{"compound": "Sr2SnO4 (strontium orthostannate)", "space_group": "Cmce, #64", "method": "DD-RSH-CAM", "calculated largest energy gap near the Fermi level [eV]": 6.258, "calculated HOMO-LUMO energy gap ΔEHL [eV]": 6.258, "lab value": "optical gap 4.6 eV (roughly, at an unstated temperature, by optical absorption)"}